First-principles data

Calculations on a sheet of InGaTe2 with HSE06@PBE yield a calculated band gap E_g of 1.80 eV.
Calculations on beta-cristobalite-type germanium oxide (I-42d, tetragonal) with GW (G0W0 from PBE) yield a calculated lowest direct bandgap of 6.750 eV. In experiments on GeO2 (rutile, P42/mnm), the band gap is 4.68 eV (10 K, optical absorption).
With DFT-LDA, we obtain for zinc-blende mercuric selenide ((111) in-plane biaxial strain of -2.4%) (remark: without LO-TO splitting) a highest Γ-point phonon frequency of 148 1/cm. In experiments on unstrained HgSe (F-43m), the highest zone-centre phonon is 133 cm⁻¹ (90 K, Raman scattering).
Calculations on GaB3N2P2 (Cm, monoclinic) ((001) in-plane biaxial strain of +2%) with PBE+D3(BJ) yield a mean atomic volume of 11.3 Å³ per atom.